When hexagonal CsHfCl3 (space group P63/mmc) is calculated with MACE-MPA-0 (machine-learned potential), the volume is 28.7 Å³ per atom.

When cubic Ni2MnSb (space group Pm-3m) is calculated with PBEsol, the volume is 13.8 Å³ per atom. Measurements on Ni2MnSb (Fm-3m) find a volume of 13.50 Å³/atom (diffraction).

We ran MACE-MPA-0 (machine-learned potential) on tetragonal FePt7Si2 (space group I4/mmm) and found that its volume is 15.4 Å³ per atom.

When rhombohedral Sc4PdNi3 (space group R-3m) ((0001) biaxial strain, ε = -3%) is calculated with r2SCAN, the volume is 15.8 Å³ per atom.

When V4Mo3Ru2 (space group P-3m1) (at 8 GPa) is calculated with r2SCAN, the volume is 13.6 Å³ per atom.

When rhombohedral CsRhSe2 (space group R-3m) is calculated with LDA, the volume is 24.2 Å³ per atom.

We ran HSE03+SOC on tetragonal Pd5Ag2Te (space group I4mm) and found that its volume is 16.6 Å³ per atom.

When trigonal TeAs2 (space group P-3m1) (under uniaxial strain of +0.75% in the [1-100] direction) is calculated with SCAN+rVV10, the volume is 24.2 Å³ per atom.

We ran r2SCAN+D3(BJ) on tetragonal Mg3Sn2ZnO6 (space group P4mm) (under an applied pressure of 6 GPa) and found that its volume is 13.4 Å³ per atom.

We ran LDA on monoclinic TaPd7 (space group C2/m) and found that its volume is 14.3 Å³ per atom.

We ran GAM on hexagonal UCuGa (space group P-62m) (remark: doubtful: it relaxed to a cell whose proportions differ from the given one's by over 8%) and found that its volume is 19.6 Å³ per atom.

When bronze-phase TiO2 (under uniaxial strain of -0.5% in the [100] direction) is calculated with PBEsol, the volume is 11.8 Å³ per atom. As measured, unstrained TiO2 (P42/mnm) has a volume of 10.39 Å³/atom (300 K, diffraction).

When BaSb4O6 (space group P4/mmm) is calculated with LDA, the volume is 15.6 Å³ per atom.

When tetragonal Mg2GeO4 (space group I-42d) ((001) biaxial strain, ε = -3%) is calculated with rigid-ion Morse (force field), the volume is 12.1 Å³ per atom. As measured, unstrained Mg2GeO4 (Fd-3m) has a volume of 10.01 Å³/atom (diffraction).

We ran GFN1-xTB (tight binding) on rhombohedral Bi3Se4 (space group R-3m) (under uniaxial strain of -2% in the [0001] direction) (remark: doubtful: it relaxed to a cell whose proportions differ from the given one's by over 8%) and found that its volume is 25.6 Å³ per atom. Experiment gives unstrained Bi3Se4 (R-3m) a volume of 29.67 Å³/atom (diffraction).

When tetragonal Co2NiCu (space group P4mm) is calculated with PBEsol, the volume is 10.6 Å³ per atom.